Computed values

HSEsol run on D022 NbAl₃ finished: average volume per atom = 15.5 Å^3/atom
PET-OMat-S (machine-learned potential) run on MoMn₃Pd₁₂ (P4/mmm, No. 123), at 1.5 GPa finished: average volume per atom = 15.0 Å^3/atom
rev-vdW-DF2 run on Se₂O (C2, No. 5) finished: average volume per atom = 19.0 Å^3/atom
LDA run on Cs₂TlCl₅ (I4mm, No. 107), -0.75% uniaxial strain along [110] finished: average volume per atom = 32.0 Å^3/atom; vs experiment: unstrained Cs2TlCl5 (Pnma): volume 32.49 Å³/atom (diffraction)
PET-OMat-S (machine-learned potential) run on Rh₃PtCu₄ (P2/m, No. 10) finished: average volume per atom = 13.3 Å^3/atom
r²SCAN+rVV10 run on NbMoCr3C2 (Cm), +2% uniaxial strain along [001] finished: average volume per atom = 10.7 Å^3/atom
vdW-DF run on SiH₈ (I4̄m2, No. 119), at 1 GPa finished: average volume per atom = 11.2 Å^3/atom
HSE06 run on Ag2Cd2InGa (Pm) (remark: doubtful: it relaxed to a cell whose proportions differ from the given one's by over 8%) finished: average volume per atom = 20.4 Å^3/atom
PBEsol run on In₃AlN₂Sb₂ (Amm2, No. 38) finished: average volume per atom = 22.1 Å^3/atom
PBEsol run on Sn₃Hg₃Se₅Te (P4mm, No. 99) finished: average volume per atom = 25.4 Å^3/atom
r2SCAN run on Zn₂PAs₃ (Cmc2₁, No. 36) finished: average volume per atom = 21.6 Å^3/atom
PET-OMat-S+D3(BJ) (machine-learned potential) run on HgCoC₄N₄Se₄ (I4̄, No. 82), +1.6% biaxial strain in the (001) plane (remark: doubtful: it relaxed to a cell whose proportions differ from the given one's by over 8%) finished: average volume per atom = 21.1 Å^3/atom; vs experiment: unstrained HgCoC4N4Se4 (I-4): volume 21.00 Å³/atom (213 K, diffraction)